1. EuAuSb (europium gold antimonide) (P6₃/mmc): r2SCAN+rVV10 magnetic moment per atom 2.33 μB per atom; vs experiment: saturation moment per atom 2.28 μB (single crystal, in a saturating field, along c, Isothermal magnetization at 2 K)
2. Yb₂CdS₄ (ytterbium cadmium sulfide) (Fd-3m): r²SCAN (remark: in its own antiferromagnetic order) magnetic moment per atom 0.00 μB per atom
3. hcp Sc (P6₃/mmc): vdW-DF3-opt2 magnetic moment per atom 0.00 μB per atom
4. Co3Sn2S2 (R-3m): r2SCAN0 magnetic moment per atom 0.43 μB per atom; vs experiment: saturation moment per atom 0.124 μB (shandite, single crystal)
5. rhombohedral BiFeO₃ (R3c): PBE0 (remark: in its own antiferromagnetic order) magnetic moment per atom 0.00 μB per atom; vs experiment: BiFeO3 (perovskite): saturation moment per atom 0.01 μB (in a saturating field, 5 K, weak ferromagnetism of canted antiferromagnet, epitaxial film, SQUID magnetometry)
6. L10 TiRh: vdW-DF-cx magnetic moment per atom 0.00 μB per atom
7. pyrite-type RhSe₂: MS2 magnetic moment per atom 0.00 μB per atom
8. T′-phase Nd₂CuO₄: PBE (remark: 4f moments left out) magnetic moment per atom 0.00 μB per atom
9. Sr₂Co₂O₅ (strontium cobalt oxide) (Ima2): r2SCAN+rVV10 (remark: in its own antiferromagnetic order) magnetic moment per atom 0.00 μB per atom
10. BaMnO3 (P63mc): LAK (remark: in its own antiferromagnetic order) magnetic moment per atom 0.00 μB per atom
11. rocksalt EuSe: r2SCAN0 (remark: in its own antiferromagnetic order) magnetic moment per atom 0.00 μB per atom; vs experiment: saturation moment per atom 3.35 μB (0 K)
12. Heusler Co2FeGe (Fm-3m): revPBE+D3 magnetic moment per atom 1.39 μB per atom; vs experiment: saturation moment per atom 1.39 μB (at 4.2 or 5 K)
13. TiNiSb (titanium nickel antimonide) (F-43m): revTPSS magnetic moment per atom 0.00 μB per atom
14. Hf-Mo compound HfMo₂ (Fd-3m): r2SCAN+rVV10 magnetic moment per atom 0.00 μB per atom
15. K₂EuSiSe₅ (P2₁/c): LDA (remark: in its own antiferromagnetic order) magnetic moment per atom 0.00 μB per atom
16. A15 V₃Ge (Pm-3n): AM05 magnetic moment per atom 0.00 μB per atom
17. hexagonal Sc₃In (P6₃/mmc): LAK magnetic moment per atom 0.46 μB per atom; vs experiment: saturation moment per atom 0.0413 μB
18. Fe2BP3O12 (P63/m): optB86b-vdW (remark: in its own antiferromagnetic order) magnetic moment per atom 0.00 μB per atom
19. double perovskite Ba₂GdNbO₆ (I4/m): LDA magnetic moment per atom 0.70 μB per atom
20. La3Ni (Pnma): PBE magnetic moment per atom 0.00 μB per atom
21. Zr-Ga compound Zr₂Ga (I4/mcm): r2SCAN+rVV10 magnetic moment per atom 0.00 μB per atom
22. CuFeSe₂ (copper iron selenide) (P-42m): r²SCAN (remark: in its own antiferromagnetic order) magnetic moment per atom 0.00 μB per atom
23. C15 HfV₂ (Fd-3m): HSE06+D3 (remark: in its own antiferromagnetic order) magnetic moment per atom 0.00 μB per atom
24. FeSiO₃ orthopyroxene: revPBE (remark: in its own antiferromagnetic order) magnetic moment per atom 0.00 μB per atom